{"compound": "HgZnS2", "space_group": "P3m1", "method": "PBEsol", "lowest zone-center optical phonon frequency (negative if imaginary) [cm⁻¹]": 36.91}
{"compound": "BiSbSe3", "system": "two-dimensional structure, biaxially strained in-plane by +1.5%", "method": "PBEsol", "lattice constant a [Å]": 4.114, "out-of-plane distance between the outermost atoms [Å]": 6.800}
{"compound": "PbSi3C3Sn", "space_group": "No. 160", "system": "two-dimensional structure, 2-layer stack", "method": "r²SCAN+rVV10", "remark": "doubtful", "work function [eV]": 4.80}
{"compound": "A15 SnZr3", "system": "germanium dopant on a tin site (GeSn), doped with 25% germanium", "method": "r2SCAN", "electronic density of states near the Fermi level (within about 0.4 eV) [states/eV per atom]": 1.141}
{"compound": "Bi3SbAs2Se3Te6", "system": "sheet", "method": "rVV10", "remark": "doubtful: it includes the strain energy of another functional's geometry", "formation enthalpy [eV/atom]": -0.05}
{"compound": "MgZnSe2", "space_group": "R-3m", "method": "revPBE+D3(BJ)", "remark": "doubtful", "orientationally averaged electronic relative permittivity εr,∞": 8.821, "long-wavelength index of refraction (isotropic average)": 2.970}
{"compound": "RuHfSr2O6", "space_group": "No. 87", "system": "potassium dopant on a strontium site (KSr), substituted fraction x = 1/6", "method": "PBEsol", "remark": "doubtful", "electronic density of states near the Fermi level (within about 0.4 eV) [states/eV per atom]": 0.271, "total spin magnetic moment of the cell [Bohr magnetons]": 6.999, "maximum atom-resolved spin moment [Bohr magnetons]": 1.184}
{"compound": "InYN2(110) surface", "space_group": "No. 123", "system": "9.5 Å thin film", "method": "WC", "remark": "doubtful: it includes the strain energy of another functional's geometry", "E_surf [J/m^2]": 0.92}
{"compound": "BiCo2Zr2Sb", "space_group": "No. 115", "method": "PBEsol", "harmonic average of the effective mass of holes over crystal directions [mₑ]": 1.254, "enthalpy of mixing ΔH_mix from the F-43m end members ZrCoBi and ZrCoSb [meV/atom]": 2.977}
{"compound": "ZrHf2CN2(10-10) surface", "space_group": "No. 164", "system": "11.2 Å thin film", "method": "r2SCAN", "work function [eV]": 3.79}
{"compound": "ZnHgCdTe3(11-20) surface", "space_group": "No. 156", "system": "4.5 Å thin film", "method": "HSEsol", "conduction band minimum below the vacuum level [eV]": 3.22}
{"compound": "ZnTe", "space_group": "P6422", "system": "(11-20) surface, 7.8 Å film", "method": "PBEsol", "computed minimum direct energy gap [eV]": 0.579, "measured": "bulk ZnTe (F-43m): band gap = 2.26 eV (bulk)"}
{"compound": "nickelous oxide (NiO)", "space_group": "No. 166", "method": "r2SCAN", "computed largest energy gap near the Fermi level [eV]": 2.361, "computed ε(lowest unoccupied) − ε(highest occupied) [eV]": 2.361, "measured": "band gap = 4.0 eV (powder, O K-edge x-ray emission and absorption)"}
{"compound": "Mg2SnGeN4", "space_group": "Pc", "method": "PBE", "harmonic average of the effective mass of holes over crystal directions [mₑ]": 0.515}
{"compound": "SnGeSb2Te5", "space_group": "No. 8", "system": "chlorine dopant on a tellurium site (ClTe) (site 2 of 5), substituted fraction x = 1/20", "method": "r²SCAN+rVV10", "remark": "doubtful: it includes the strain energy of another functional's geometry", "ΔE_sub [eV]": -1.06}
{"compound": "Zn4CdMgO6", "space_group": "No. 156", "system": "nitrogen dopant on an oxygen site (NO) (site 6 of 6), doped with 16.7% nitrogen", "method": "r2SCAN", "computed ε(lowest unoccupied) − ε(highest occupied) [eV]": 0.000}
{"compound": "α-quartz germanium(IV) oxide(0001) surface", "system": "5.7 Å thin film", "method": "PBEsol", "E_surf [J/m^2]": 1.72}
{"compound": "GeSi2N4", "space_group": "P21/m", "system": "(010) surface, 5.9 Å film", "method": "HSE06", "computed minimum direct energy gap [eV]": 2.845}
{"compound": "ordered MgHf0.5Ti0.5O3", "space_group": "No. 160", "method": "MACE-MPA-0 (machine-learned potential)", "atomic volume [Å^3/atom]": 13.1}
{"compound": "ordered YGa0.75Al0.25N2", "space_group": "No. 6", "method": "HSE06", "computed Eg [eV]": 2.11}
{"compound": "GeSiN2O", "space_group": "Cc", "system": "(010) surface, 8.6 Å film", "method": "PBE+D3(BJ)", "computed minimum direct energy gap [eV]": 2.357}
{"compound": "ordered Hf0.5Zr0.5SSe", "space_group": "No. 8", "method": "HSE06@PBE", "computed minimum direct energy gap [eV]": 1.506}
{"compound": "ordered Si0.5Ge2.5N4", "space_group": "No. 9", "method": "HSEsol", "computed largest energy gap near the Fermi level [eV]": 4.187, "computed ε(lowest unoccupied) − ε(highest occupied) [eV]": 4.187}
{"compound": "Si2C3", "space_group": "No. 166", "method": "r2SCAN", "computed largest energy gap near the Fermi level [eV]": 1.283, "computed ε(lowest unoccupied) − ε(highest occupied) [eV]": 1.283}